DFT results

Q: What does DFT (PBEsol) give for NbZr3Ga2 (Fmm2)?
A: The volume is 19 Å³ per atom.

Task: estimate the vdW-DF3-opt2 result for SrPdP (P63/mmc).
Answer: volume 22 Å³ per atom

Q: What does DFT (PBEsol) give for ZrTaSi (#139)?
A: The volume is 18 Å³ per atom.

Q: What does r²SCAN+rVV10 give for L12 ScIr3 (Pm-3m)?
A: The volume is 15 Å³ per atom.

Q: What does vdW-DF-C09 give for Y<sub>2</sub>Si<sub>2</sub>CN<sub>6</sub> (#71)?
A: The volume is 16 Å³ per atom.

Q: What does HSEsol+SOC give for Ta3Ru (Immm)?
A: The volume is 16 Å³ per atom.

Q: What does PET-OMAD-S (machine-learned potential) give for PbGeSi<sub>4</sub> (#44)?
A: The volume is 23 Å³ per atom.

Q: What does DFT (PBEsol) give for Ga<sub>2</sub>Al<sub>3</sub>PSb<sub>4</sub> (#160)?
A: The volume is 27 Å³ per atom.

Task: estimate the HSE03 result for MoCr<sub>7</sub> (#139).
Answer: volume 12 Å³ per atom

Task: estimate the r²SCAN+D4 result for InGaSSe (#160).
Answer: volume 26 Å³ per atom

Q: What does r²SCAN+D3(BJ) give for HfSSe (P3m1) (-2% biaxial strain in the (0001) plane)?
A: The volume is 23 Å³ per atom.

In the lab, SrHgO2 (P3221) shows a volume of 20.14 Å³/atom (diffraction).
Task: estimate the hybrid DFT (HSE06) result for SrHgO<sub>2</sub> (#194).
Answer: volume 20 Å³ per atom

When unstrained GaP (F-43m) is measured, the volume is 20.24 Å³/atom (diffraction).
Q: What does DFT-LDA give for wurtzite GaP (#186) (+1.5% isotropic strain within the (10-10) plane)?
A: The volume is 20 Å³ per atom.

Q: What does DFT-LDA give for GaBPSb (#24)?
A: The volume is 18 Å³ per atom.

Q: What does PET-OMAD-S (machine-learned potential) give for MgCd<sub>2</sub>Se<sub>3</sub> (#156)?
A: The volume is 27 Å³ per atom.

Q: What does MACE-MPA-0 (machine-learned potential) give for IrCu (#166)?
A: The volume is 13 Å³ per atom.

Task: estimate the rev-vdW-DF2 result for In<sub>3</sub>PAs<sub>2</sub> (#156).
Answer: volume 28 Å³ per atom

Task: estimate the DFT (r2SCAN) result for BaZnOTe (#63).
Answer: volume 24 Å³ per atom

Experimentally, MoTe2 (P63/mmc) has a volume of 24.96 Å³/atom (diffraction).
Task: estimate the rev-vdW-DF2 result for 3R-MoTe2 (R3m).
Answer: volume 26 Å³ per atom

Q: What does DFT (PBEsol) give for MgGaAlSe<sub>2</sub>STe (#1)?
A: The volume is 26 Å³ per atom.

Q: What does DFT-LDA give for MgPb<sub>2</sub>SnTe<sub>4</sub> (#12)?
A: The volume is 30 Å³ per atom.

Q: What does optPBE-vdW give for RuPtO<sub>4</sub> (#65) (pressure: 4 GPa)?
A: The volume is 11 Å³ per atom.

In experiments on TiTe2 (P-3m1), the volume is 26.76 Å³/atom (diffraction).
Q: What does DFT-LDA give for TiTe2 (Pbcn)?
A: The volume is 26 Å³ per atom.

Q: What does DFT (PBEsol) give for BaPdGe<sub>3</sub> (#107)?
A: The volume is 21 Å³ per atom.

Q: What does vdW-DF2 give for LaHfPd2Ga2 (P-3m1)?
A: The volume is 22 Å³ per atom.

Task: estimate the r²SCAN+D3(BJ) result for 4H-SnS2 (P63mc) (+4.5% biaxial strain in the (0001) plane).
Answer: volume 24 Å³ per atom

Task: estimate the DFT (PBEsol) result for Li<sub>2</sub>ZnGeTe<sub>4</sub> (#121).
Answer: volume 29 Å³ per atom

Measurements on Zr2Se (Pnnm) find a volume of 19.98 Å³/atom (diffraction).
Task: estimate the optPBE-vdW result for Zr2Se (P63/mmc).
Answer: volume 22 Å³ per atom

In experiments on unstrained TiSi2 (Fddd), the volume is 14.14 Å³/atom (diffraction).
Q: What does AM05 give for C49 TiSi<sub>2</sub> (+2% isotropic strain within the (100) plane)?
A: The volume is 14 Å³ per atom.

Q: What does DFT (r2SCAN) give for Cd<sub>4</sub>SSe<sub>2</sub>Te (#156)?
A: The volume is 29 Å³ per atom.

Task: estimate the rVV10 result for ZrPtSTeSe2 (Cm).
Answer: volume 24 Å³ per atom

Task: estimate the DFT (r2SCAN) result for Sc<sub>2</sub>GeN (#194).
Answer: volume 15 Å³ per atom